DFT results

formula  space group  case  functional  remark  result  lab value
K2SrAl4Si4  I4/mmm, No. 139  -  r2SCAN+rVV10  -  density 2.58 g/cm³; energy above competing phases 33 meV/atom; cohesive energy 3.68 eV/atom; states at Fermi level 0.22 per eV per atom  -
Ac3SbAsN  Pnma, No. 62  -  r2SCAN+rVV10  -  density 7.75 g/cm³; energy above competing phases 43 meV/atom; cohesive energy 5.24 eV/atom  -
Fe2CoGe  F-43m  -  r2SCAN  -  largest atomic moment 2.84 μB; magnetisation 1.49 T; size of the spin polarisation at Fermi level 40 %; lead of parallel spins over the best other order 99.7 meV per magnetic atom  saturation moment per atom 1.25 μB (polycrystal, 5 K, SQUID magnetometry at 5 T)
Ti3Fe2Co4GaGe2  P3m1  -  r2SCAN  -  shear modulus 108 GPa; Young's modulus 271 GPa  -
Ni26Rh2Pt49Cd  P3, No. 143  -  r2SCAN  -  density 17.19 g/cm³; energy above competing phases -2 meV/atom; cohesive energy 5.40 eV/atom; states at Fermi level 0.47 per eV per atom  -
cubic perovskite TlMgF3  -  (1 0 0) slab  band alignment in G0W0 (on r2SCAN's bands)  -  ionisation energy by G0W0 at the most stable face 7.85 eV; electron affinity by G0W0 at the most stable face 0.84 eV  -
TiTaN3  R-3  -  r2SCAN  -  volume 11 Å³/atom  -
GaAlSeS2  P-3m1, No. 164  (0001) slab  r2SCAN+rVV10  about 2.2 eV less on a face of like energy  semilocal ionisation energy 7.50 eV; semilocal electron affinity 5.26 eV  -
MgIr2Si  Fm-3m, No. 225  -  BEEF-vdW  -  density 13.14 g/cm³; states at Fermi level 0.28 per eV per atom  -
Rb3Mg3CH3Br8  Ama2  -  r2SCAN+rVV10  -  density 3.70 g/cm³; energy above competing phases 32 meV/atom; cohesive energy 3.34 eV/atom  -
Hf5Sn7O24  P1  -  r2SCAN+rVV10  -  energy of formation -2.7 eV/atom  -
CuInHfSe3  Cmcm, No. 63  (0 1 0) slab  r2SCAN+rVV10  -  surface energy 0.3 J/m2  -
LaRu2Ge2  I4/mmm, No. 139  (0 0 1) slab, alternative termination  r2SCAN  -  surface energy 1.3 J/m2  -
ZnAu2SiSe4  I-4, No. 82  -  HSE06  -  theoretical band gap 0.8 eV  -
Zn2Ni(BF4)2F6  P-3, No. 147  -  r2SCAN+rVV10  -  energy of formation -2.6 eV/atom  -
Hf5NbC5  C2/m  (010) surface  r2SCAN  -  surface energy 1.7 J/m2  -